DFT results

* HfPdGa (P6̄m2, hexagonal): r²SCAN average volume per atom 17 Å³/atom [experimental value: HfPdGa (P-62c): volume = 16.99 Å³/atom (293 K, diffraction)]
* RuRh₃ (Cmmm, orthorhombic): LDA density of electronic states g(E) within roughly 0.2 eV on either side of the Fermi level 1.211 states/eV per atom, average electron speed at the Fermi level 4.935 10⁵ m/s
* Gd₂MnCo₂ (Immm, orthorhombic): PBEsol+SOC density of electronic states g(E) within roughly 0.2 eV on either side of the Fermi level 1.076 states/eV per atom, maximum spin magnetic moment on a single atom 6.891 Bohr magnetons, maximum absolute site-resolved orbital moment m_orb 0.021 Bohr magnetons
* Rh2Ni2Mg3In (Fmmm), +3% biaxial strain in the (100) plane: GGA-PBEsol theoretical VBM–CBM gap 0.0 eV
* Al₂GaPO₇ (Cm, monoclinic): BLYP orientationally averaged electronic relative permittivity ε_r,∞ 2.986, mean long-wavelength refractive index 1.728
* Cu₂HgGeS₂Te₂ (Fmm2, orthorhombic): PET-OMat-S (machine-learned potential) (remark: without LO-TO splitting) highest Γ-point phonon frequency 296 cm⁻¹
* Zr₂CSi (P6₃/mmc, hexagonal): GGA-PBEsol (remark: without LO-TO splitting) highest Γ-point phonon frequency 566 cm⁻¹
* Sr₂AuSb (Amm2, orthorhombic): B3PW91 (remark: doubtful) theoretical VBM–CBM gap 0.4 eV
* MnNiP4 (P2/m): r²SCAN mass per unit volume 5.016 g/cc, mean nearest-neighbour (NN) spacing 2.233 Å, unit cell dimension a 4.908 Å, lattice parameter b 2.838 Å, cell length c 5.644 Å, conventional unit cell angle β 90.08 degrees
* InGa₂AlN₂P₂ (Pm, monoclinic): WC theoretical VBM–CBM gap 0.0 eV
* AlB2As2Sb (Imm2), on the lattice of GaB2As2Sb: GGA-PBEsol density of electronic states g(E) within roughly 0.2 eV on either side of the Fermi level 0.173 states/eV per atom
* CdAg2TiS4 (I-4): GGA-PBEsol E_form -0.6 eV per atom